compound	space group	theory	cell volume per atom [Å³ per atom]	lab value
tetragonal MnGa2	P4/mmm	r²SCAN	16.0	-
cubic MnSc2O4	Fd-3m	HSE	12.3	-
CdGaON	Pca21	r²SCAN+rVV10	13.3	-
L21 Ru2FeSn	-	r²SCAN+rVV10	14.6	volume 14.91 Å³/atom (diffraction)
cubic Na3Ge3Mo2O12	Ia-3d	r²SCAN	11.9	-
Y2Co2In	P4/mbm	r²SCAN	20.6	-
HfBe5	P6/mmm	r²SCAN	10.1	-
rock-salt strontium monoxide	-	r²SCAN+rVV10	17.0	volume 17.01 Å³/atom (diffraction)
hexagonal Ta2NbC3	P6_3/mmc	r²SCAN	11.1	-
orthorhombic Mg5Rh6Sb	Immm	r²SCAN+rVV10	14.8	-
hexagonal HfVB4	P6/mmm	GGA-PBEsol	8.7	-
tetragonal LiAcN	P4/nmm	r²SCAN+rVV10	21.0	-
triclinic Ag8Mg3PdGa4F28	P1	r²SCAN	13.1	-
Ga2SiTe	P-4m2	r²SCAN	25.7	-
rhombohedral Mg2InTaO6	R3	r²SCAN	11.2	-
rhombohedral Mg3MoO6	R-3	r²SCAN+U	10.8	-
tetragonal Sc2OsAl	P4/mmm	r²SCAN	17.9	-
orthorhombic WFe3Al2	Cmmm	r²SCAN	12.1	-
Dy3GaO6	Cmc21	HSE	13.2	volume 13.43 Å³/atom (diffraction)
monoclinic Li3Fe2F7	C2/c	r²SCAN+U	10.8	-
triclinic Li7NbO6	P1	r²SCAN+rVV10	8.9	-
GeS2	P21/c	rev-vdW-DF2	24.3	GeS2 (I-42d): volume 22.88 Å³/atom (diffraction)
cubic HgZn3S4	P-43m	r²SCAN+rVV10	20.8	-
hexagonal ScCoSi	P-62m	GGA-PBEsol	14.1	-